First-principles data

We ran DFT (r2SCAN) on LaZrAgN in Cmcm (-1% biaxial strain parallel to (100)) and found that its mean density of states in a window of roughly ±0.2 eV centred on EF is 0.556 states/eV per atom, its strain energy is 2.820 meV per atom and its average in-plane stress (σxx + σyy)/2 (tensile > 0) is -2.123 GPa. We ran DFT (LDA) on Ti2VMo2 in R-3m (P = 6 GPa) and found that its theoretical energy band gap is 0.00 eV. We ran DFT (r2SCAN) on ScInGe in Cmcm and found that its heat of formation is -0.47 eV/atom. We ran WC on Pt2Pd3Si4 in P3m1 and found that its mean density of states in a window of roughly ±0.2 eV centred on EF is 0.411 states/eV per atom. We ran r²SCAN+D3(BJ) on TaSn4S6Se4 in P3m1 and found that its density ρ is 5.485 g/cm^3, its mean nearest-neighbor separation is 2.594 Å, its cell parameter a is 3.664 Å, its c lattice constant is 30.30 Å and its mean distance d_avg of the 6 nearest atoms from the Ta site is 2.576 Å. When Ti3In in I4/mmm is calculated with DFT (PBEsol), the volume is 17.4 Å³/atom. We ran r²SCAN+SOC on BaNiGa2 in Cmcm and found that its mean density of states in a window of roughly ±0.2 eV centred on EF is 0.565 states/eV per atom. We ran hybrid DFT (HSE06) on CaMgO4 in P21/c and found that its volume is 11.1 Å³/atom. We ran r²SCAN+D3(BJ) on C8H8Cl4 in P21/c and found that its hole effective mass (harmonic mean over directions) is 1.770 m₀. When ordered Sr0.5Ca0.5Te2 in P4/nbm is calculated with DFT (LDA) (remark: doubtful: the gap is so narrow that the bands may be crossed or inverted), the theoretical energy band gap is 0.07 eV. When UCdO4 in Cmmm (+1.6% [001] uniaxial strain) is calculated with DFT (r2SCAN), the static dielectric constant κ is 14.9. We ran hybrid DFT (HSE06) on Sc4AgCu2Zn in R-3m and found that its mean density of states in a window of roughly ±0.2 eV centred on EF is 0.539 states/eV per atom, its isotropic shear modulus μ (Hill approximation) is 43.41 GPa, its polycrystalline Young's modulus (Hill) is 111.2 GPa, its C11 is 150.1 GPa, its C12 is 56.40 GPa and its C13 is 47.34 GPa. When rutile VO2 in P42/mnm (+2.25% shear strain between [110] and [001]) is calculated with DFT (r2SCAN), the magnetic moment is 0.33 Bohr magnetons per atom. We ran r²SCAN+rVV10 on ordered TiSe1.25S0.75 in Pm and found that its heat of formation is -1.41 eV/atom. We ran r²SCAN+D3(BJ) on C20H14N4 in P-1 (P = 1.5 GPa) (remark: doubtful) and found that its average electron effective mass is 1.83 m₀. When Ba2LaTaO6 in C2/m is calculated with hybrid DFT (HSE06), the theoretical min. direct gap is 5.207 eV. We ran DFT (PBEsol) on CaCN2 in P63/mmc and found that its volume is 14.3 Å³/atom. In the lab, CaCN2 (R-3m) shows a volume of 14.54 Å³/atom (diffraction). When Ga4S4SeTe in C2/m is calculated with DFT (PBEsol), the spectral reflectance at 589 nm is 55.85 %, the index of refraction at 589 nm is 3.214, the k at 589 nm is 3.371, the index of refraction at 193 nm is 1.253 and the k at 193 nm is 2.266. When C6H14F2N2O10Sn2 in P-1 (at 1 GPa) is calculated with GLLB-SC (remark: doubtful), the hole effective mass (harmonic mean over directions) is 2.550 m₀. We ran DFT (r2SCAN) on tantala in C2/m (-1.5% biaxial strain parallel to (010)) and found that its average electron effective mass is 0.72 m₀. When AgCu2S2O10 in C2/m (-3% [010] uniaxial strain) is calculated with DFT (PBEsol), the strain energy is 2.529 meV per atom and the uniaxial normal stress (compression negative) is -1.799 GPa. We ran DFT (PBEsol) on orthorhombic barium disilicide (P = 4 GPa) and found that its theoretical energy band gap is 0.42 eV. Measurements on BaSi2 (Pnma) at ambient pressure find a band gap of 1.3 eV. When MgZnSSe in Pm (-0.8% biaxial strain parallel to (001)) is calculated with N12, the average high-frequency dielectric constant is 5.125 and the directionally averaged long-wavelength refractive index is 2.264. When ordered Sn0.6Si0.4 in R-3m (-2% biaxial strain parallel to (0001)) is calculated with SCAN, the mean density of states in a window of roughly ±0.2 eV centred on EF is 0.082 states/eV per atom.